DFT results

DFT-r2SCAN predicts that Sc₃GeTe₂ [#70] has an average volume per atom of 24.1 Å^3/atom.
DFT-HSE06 predicts that Zn₃Mn₉O₁₆ [#115] has a ΔH_f of -1.88 eV per atom.
DFT-r2SCAN gives ordered Hf₀.₅Zr₀.₅O₂(111̄) surface [#4] a surface energy of 1.41 J m⁻².
r2SCAN+rVV10 predicts that SrCaMgP2 [Cmc21] has a computed E_gap of 1.42 eV.
DFT-r2SCAN predicts that pyrochlore-type In₂Si₂O₇ has an average volume per atom of 9.5 Å^3/atom. In experiments on In2Si2O7 (C2/m), the volume is 11.89 Å³/atom (300 K, diffraction).
DFT-r2SCAN gives Ni4Ga3Si [R3] (remark: −0.12 eV on another face) an energy of hydrogen adsorption with the regularized-restored SCAN (r²SCAN) functional of -0.56 eV.
DFT-r2SCAN gives CaZr₂Ir₂ [#139] an area-averaged γ of the equilibrium crystal shape (ECS) of 1.255 J m⁻², a percentage of total facet area from the dominant form in the equilibrium morphology of 32 %, a Wulff shape flatness of 1.06, an elongation ratio of the Wulff shape of 1, a sphericity (Wulff construction) of 0.96 and a formation energy ΔE_f for a 5 nm crystallite of -0.419 eV per atom.
G0W0 with the Bethe-Salpeter equation (from r2SCAN) gives Ba₂CaO₃ [#164] a lowest direct exciton energy (G0W0+BSE) of 3.92 eV.
DFT-r2SCAN predicts that Pd₄Au₄In [#139] has an average volume per atom of 16.5 Å^3/atom.
DFT-r2SCAN gives CoCu(101̄4) surface [#166] a work function Φ of 4.55 eV.
the study of a defect (r2SCAN+rVV10, against HSE06's band edges) gives germanium at the bismuth position in Ca₄Bi₂O [#139] a ΔH_f of the defect at E_F = E_VBM + E_g/2 in its most favorable growth limit of 0.14 eV.
DFT-r2SCAN predicts that Rb₃Nb(O₂)₄(101) surface [#121] has a surface energy of 0.33 J m⁻².
DFT-r2SCAN gives Sr4BiRuV6O22 [P1] (remark: the magnetic order is undecided) a magnetic moment of 0.03 μ_B/atom.
DFT-r2SCAN predicts that ordered Sr₁.₂₅Ca₀.₇₅Si [#6] has a magnetic moment of 0.00 μ_B/atom.
r2SCAN+rVV10 gives Ca₃Tl₅ [#63] a ΔH_f of -0.42 eV per atom.
DFT-r2SCAN gives IrAl₃ [#194] a G-modulus of 63 GPa and a Young modulus of 169 GPa.
DFT-r2SCAN predicts that the (100) face of Bi₂O₂(SO₄) [#14] has a surface energy of 0.27 J m⁻².
DFT-r2SCAN predicts that CaAl₄ [#139] has a ΔH_f of -0.22 eV per atom.
r2SCANh gives Cs2K2TeO5 [P42/mnm] a magnetic moment of 0.00 μ_B/atom.
the study of a defect (r2SCAN, against HSE06's band edges) predicts that a nickel interstitial in Sc₃Ga₅O₁₂ [#230] has a ΔH_f of the defect at E_F = E_VBM + E_g/2 in its most favorable growth limit of 2.68 eV and an interstitial E_f at E_F = E_g/2 (elemental chemical potential) of 2.68 eV.
DFT-r2SCAN predicts that the (10-14) surface of LaZnGe [P63/mmc] has a surface energy of 0.99 J m⁻².
r2SCAN+U, scaled to measurement predicts that double perovskite Ba₂MgWO₆ has a r²SCAN+U emission energy E_em of Mn²⁺ of 1.66 eV.
the study of adsorption in BEEF-vdW (on RPBE's structures) predicts that V₄AlSnC₂(0001) surface [#187] has a Bayesian error estimate σ for the adsorption energy of hydrogen (BEEF-vdW) of 0.10 eV, a Bayesian error estimate for the OH adsorption energy (BEEF-vdW) of 0.40 eV and a BEEF-vdW error estimate for the adsorption energy of H relative to that of OH of 0.33 eV.
DFT-r2SCAN gives ScTaB₃ [#63] a G-modulus of 223 GPa and a Young modulus of 511 GPa.